Calculated properties

- InGa₂NAs₂ [Imm2]: PET-OMAD-S (machine-learned potential) heat of formation -0.10 eV/atom
- RbFeSe₂ [I4̄m2]: DFT-PBEsol (remark: not the ground state) lowest zone-center optical phonon frequency (negative if imaginary) 81.14 1/cm
- Na2YAgI5Br [P1]: revM06 calculated smallest valence-to-conduction band gap at the same k-point 5.828 eV
- CdPb2SSe2 [Cmc21]: DFT (LDA) average electron effective mass 0.24 mₑ
- TiSnS₄ [P3m1]: HLE16 (remark: doubtful) average electron effective mass 0.49 mₑ
- Pb₇Sn₃ [C2/m], -1% (001) biaxial strain: DFT (r2SCAN) (remark: without LO-TO splitting) highest optical phonon frequency at Γ 75 1/cm
- fluorite-type silicon(IV) oxide: non-SCC DFTB (tight binding) cell volume per atom 7.5 Å³/atom; vs experiment: SiO2 (P3221): volume 12.54 Å³/atom (diffraction)
- ordered Mg₀.₅Zn₀.₅Te [I4̄2d]: PET-MAD-S 1.6+D3(BJ) (machine-learned potential) cell volume per atom 30.4 Å³/atom